alpha-Tl: calculated and measured properties

Transverse speed of sound
- calculated, SCAN: 0.664 km/s
- calculated, r²SCAN+rVV10: 0.759 km/s
- calculated, DFT-LDA: 0.742 km/s
- calculated, r2SCAN meta-GGA: 0.7 km/s
- calculated, vdW-DF2: 0.654 km/s
- calculated, revPBE: 0.681 km/s
- calculated, optB88-vdW: 0.75 km/s
- calculated, rev-vdW-DF2: 0.766 km/s
- calculated, BEEF-vdW: 0.731 km/s
- calculated, optB86b-vdW: 0.784 km/s
- calculated, DFT (PBE): 0.694 km/s
- calculated, revTPSS: 0.825 km/s
- calculated, vdW-DF3-opt2: 0.769 km/s
- calculated, DFT (PBEsol): 0.73 km/s
- lab: 480 m/s, or 0.48 km/s

C66
- calculated, r2SCAN meta-GGA: 3.2 GPa
- calculated, vdW-DF2: 2.5 GPa
- calculated, revTPSS: 4.9 GPa
- calculated, rVV10: 3.7 GPa
- calculated, r²SCANh: 5.9 GPa
- calculated, DFT (PBEsol): 4 GPa
- calculated, HSE06 hybrid DFT: 5.3 GPa
- calculated, BEEF-vdW: 3.5 GPa
- calculated, SCAN: 2.4 GPa
- calculated, DFT (PBE): 3.8 GPa
- calculated, DFT-LDA: 3.6 GPa
- calculated, AM05: 4.3 GPa
- calculated, BLYP: 1.5 GPa
- calculated, r²SCAN+D3: 3.6 GPa
- lab: 2.7 GPa (hexagonal, single crystal, 298 K)

C11
- calculated, DFT (PBE): 29.92 GPa
- calculated, HSE06 hybrid DFT: 38 GPa
- calculated, DFT (PBEsol): 39.1 GPa
- calculated, r²SCAN+rVV10: 42.6 GPa
- calculated, BLYP: 18.9 GPa
- calculated, vdW-DF2: 23.5 GPa
- calculated, SevenNet-0 (machine-learned potential): 19.87 GPa
- calculated, rev-vdW-DF2: 37.2 GPa
- calculated, DFT-LDA: 49.1 GPa
- calculated, PBE+D3: 39.9 GPa
- calculated, r2SCAN meta-GGA: 36 GPa
- calculated, vdW-DF3-opt2: 38.4 GPa
- calculated, SCAN: 36.4 GPa
- calculated, revPBE+D3(BJ): 35.8 GPa
- lab: 40.8 GPa (single crystal, 300 K, ultrasonic pulse-echo)
- lab: 41.9 GPa (α-Tl, hcp)